rock-salt NaBr [Fm-3m], +3% biaxial strain in the (111) plane / PET-MAD-S 1.6 (machine-learned potential) / E$_{strain}$: 5.585 meV/atom / mean biaxial stress (tension positive): 1.070 GPa
tetragonal zirconium oxide, +1% biaxial strain in the (001) plane / PET-OMat-S (machine-learned potential) / mean atomic volume: 11.7 Å³/atom; vs observed: unstrained ZrO2 (P42/nmc): volume 11.13 Å³/atom (diffraction)
KAg$_3$Cl$_4$ [Pm-3m] / PBE+D4 / E$_{form}$: -0.87 eV/atom
CuAu-ordered GaP$_{0.5}$As$_{0.5}$, +1.5% biaxial strain in the (001) plane / PET-MAD-S 1.6+D3(BJ) (machine-learned potential) / E$_{strain}$: 3.375 meV/atom / mean biaxial stress (tension positive): 1.677 GPa
Co$_2$ScSi$_2$ [I4/mmm] / LDA / near-Fermi-level density of states (DOS, window half-width ≈ 0.2 eV): 0.504 states/eV per atom
ZrWN [P3m1] / LDA / mean atomic volume: 13.5 Å³/atom
TaW$_2$CN$_2$ [P-6m2] / PBEsol / ρ(300 K): 15.3 μΩ-cm
ordered Mg$_{0.25}$Cd$_{0.75}$Te [P-43m] / r²SCAN / mean atomic volume: 34.9 Å³/atom